Computed values

chalcopyrite CuGaTe2 (I-42d) was studied in HSE06+D3, where its shear modulus (isotropic average) equals 28.2 GPa, its isotropic modulus of elasticity E equals 73.2 GPa, its polycrystalline Poisson's ratio ν equals 0.300, its C11 equals 84.5 GPa, its C12 equals 48.5 GPa and its C13 equals 49.2 GPa. In experiments on it, the Young's modulus is 60.4 GPa (chalcopyrite, ultrasound). Within DFT (PBE), Cs2AgBiBr6 double perovskite is found to have a shear modulus (isotropic average) of 7.20 GPa, an isotropic modulus of elasticity E of 19.3 GPa, a polycrystalline Poisson's ratio ν of 0.343, a C11 of 31.5 GPa, a C12 of 15.0 GPa and a C13 of 15.0 GPa. Experiment gives it a Young's modulus of 22.6 GPa, a C11 of 44.52 GPa (single crystal, inelastic X-ray scattering) and a C12 of 19.4 GPa (single crystal, 293 K, Brillouin light scattering). B1 CeS was studied in PBE+D3, where its shear modulus (isotropic average) equals 55.1 GPa, its isotropic modulus of elasticity E equals 138 GPa, its polycrystalline Poisson's ratio ν equals 0.257, its C11 equals 265 GPa, its C12 equals 10.1 GPa and its C13 equals 10.1 GPa. Within vdW-DF-cx, YbTe (Fm-3m) is found to have a shear modulus (isotropic average) of 31.1 GPa, an isotropic modulus of elasticity E of 76.1 GPa, a polycrystalline Poisson's ratio ν of 0.223, a C11 of 124 GPa, a C12 of 6.6 GPa and a C13 of 6.6 GPa. BaFeSi4O10 (P4/ncc) was studied in PBE+U, where its shear modulus (isotropic average) equals 27.1 GPa, its isotropic modulus of elasticity E equals 73.2 GPa, its polycrystalline Poisson's ratio ν equals 0.349, its C11 equals 160 GPa, its C12 equals 79.2 GPa and its C13 equals 51.4 GPa. MnP-type NiSi (Pnma) was studied in DFT-LDA, where its shear modulus (isotropic average) equals 92.4 GPa, its isotropic modulus of elasticity E equals 240 GPa, its polycrystalline Poisson's ratio ν equals 0.296, its C11 equals 310 GPa, its C12 equals 189 GPa and its C13 equals 114 GPa. In experiments on NiSi (Pnma), the Young's modulus is 132 GPa (average in polycrystalline thin film). HgIn2Te4 (I-42m) was studied in B3LYP, where its shear modulus (isotropic average) equals 12.8 GPa, its isotropic modulus of elasticity E equals 32.1 GPa, its polycrystalline Poisson's ratio ν equals 0.248, its C11 equals 33.5 GPa, its C12 equals 19.6 GPa and its C13 equals 13.8 GPa. In the lab, it shows a C11 of 43.1 GPa (defect stannite, single crystal, ultrasonic pulse superposition), a C12 of 25.4 GPa (defect stannite, single crystal, 77 K or room temperature, ultrasonic pulse superposition) and a C13 of 21.8 GPa (defect stannite, single crystal, 77 K or room temperature, ultrasonic pulse superposition). Within vdW-DF-cx, BaTiSi3O9 (P-6c2) is found to have a shear modulus (isotropic average) of 57.0 GPa, an isotropic modulus of elasticity E of 147 GPa, a polycrystalline Poisson's ratio ν of 0.287, a C11 of 185 GPa, a C12 of 66.0 GPa and a C13 of 81.5 GPa. Within revTPSS, perovskite SmScO3 is found to have a shear modulus (isotropic average) of 85.6 GPa, an isotropic modulus of elasticity E of 220 GPa, a polycrystalline Poisson's ratio ν of 0.285, a C11 of 299 GPa, a C12 of 116 GPa and a C13 of 129 GPa. Within vdW-DF3-opt2, C16 Zr2Ni (I4/mcm) is found to have a shear modulus (isotropic average) of 22.1 GPa, an isotropic modulus of elasticity E of 62.7 GPa, a polycrystalline Poisson's ratio ν of 0.418, a C11 of 172 GPa, a C12 of 130 GPa and a C13 of 94.1 GPa. Measurements on it find a C11 of 154.77 GPa (single crystal, 293 K), a C12 of 128.2 GPa (single crystal, 293 K) and a C13 of 85 GPa (CuAl2 (C16) type). Measurements on Zr2Ni (I4/mcm) find a Young's modulus of 76.82 GPa (polycrystal, film, nanoindentation). Within HSEsol, fcc Ca (Fm-3m) is found to have a shear modulus (isotropic average) of 10.0 GPa, an isotropic modulus of elasticity E of 25.2 GPa, a polycrystalline Poisson's ratio ν of 0.258, a C11 of 23.2 GPa, a C12 of 14.5 GPa and a C13 of 14.5 GPa. Experiment gives it a shear modulus of 7.5 GPa (fcc), a Young's modulus of 21 GPa (fcc), a Poisson's ratio of 0.31 (polycrystal, 295 K), a C11 of 22.8 GPa (single crystal) and a C12 of 16 GPa (single crystal). Within rVV10, aluminate sodalite Ca4Al6WO16 (I-43m) is found to have a shear modulus (isotropic average) of 33.1 GPa, an isotropic modulus of elasticity E of 87.8 GPa, a polycrystalline Poisson's ratio ν of 0.324, a C11 of 106 GPa, a C12 of 71.7 GPa and a C13 of 71.7 GPa.